Computed values

Crystal & Space group & measured & Functional & Result \\
\hline
TbCo4B & P6/mmm & - & DFT (r2SCAN) & main component Vzz of the EFG tensor at B -0.49 ×10²¹ V/m²; EFG asymmetry parameter η at the B site 0.45; magnitude of the B quadrupole coupling constant 0.479 MHz; highest nuclear quadrupole resonance frequency of boron 0.247 MHz \\
Sr2Pd4Ge3Bi & P-4m2 & - & DFT (r2SCAN) & DOS(EF) 0.45 per eV per atom \\
Ca2ScZrAs4 & P2/m & - & DFT (r2SCAN) & elastic constant C11 121 GPa; elastic constant C12 39.0 GPa; elastic constant C13 53.2 GPa; elastic constant C22 122 GPa; elastic constant C23 53.4 GPa; elastic constant C33 112 GPa \\
Sr2Co(BO3)2 & C2/m & band gap 3.5 eV (powder, UV-vis diffuse reflectance) & GW (G₀W₀@r²SCAN) & calculated band gap 4.46 eV \\
Cs(NO3)2 & C2/c & - & hybrid DFT (HSE06) & calculated direct band gap 0.24 eV \\
InGa5Sn & P4/mmm & - & DFT (r2SCAN) & unscreened free-carrier plasma energy ħω_p 8.94 eV; minimum Drude plasma frequency over polarization directions 8.86 eV; lowest-energy plasmon 13.08 eV; plasmonic figure of merit −ε′/ε″ at 633 nm 1.9; solar-weighted absorptance of an optically thick sample 12 %; VLT (10 nm film) 10 % \\
CaMgSi & P-62m & - & DFT (r2SCAN) & me* (∥ ab) 0.44 m0; c-axis electron effective mass 0.082 m0 \\
C7H4FeN2O6 & Pna21 & - & r²SCAN+rVV10 & occupation n_3d per Fe atom 6.1; occupied Fe 3d band centre relative to the VBM -3.56 eV; occupation n_2p per C atom 2.0; occupied C 2p band centre relative to the VBM -7.05 eV; occupation n_2p per O atom 4.5; occupied O 2p band centre relative to the VBM -5.72 eV \\